- gamma-P3N5 (space group No. 44), at a pressure of 16 GPa: PBE0-1/3 calculated Eg^dir 6.160 eV
- SrSnTe2 (space group Cm): r²SCAN calculated Eg^dir 0.980 eV
- SrCuSeF (space group No. 129): HSE06 calculated Eg^dir 2.510 eV [expt.: SrCuSeF (P4/nmm): band gap 2.8 eV (film, UV-vis-NIR optical transmission)]
- ordered In0.25Ga0.75Te0.75S0.25 (space group No. 156): MN15 calculated Eg^dir 2.422 eV
- bromellite (BeO), +1% (10-10) biaxial strain: HSE06 calculated Eg^dir 9.396 eV [expt.: unstrained BeO (wurtzite, P63mc): band gap 10.6 eV]
- ordered Na0.8K0.2I (space group No. 71): PBEsol calculated Eg^dir 3.538 eV
- InB4NP4 (space group No. 160): PBEsol calculated Eg^dir 0.733 eV
- LiN3 (space group No. 12): MN12-SX calculated Eg^dir 5.645 eV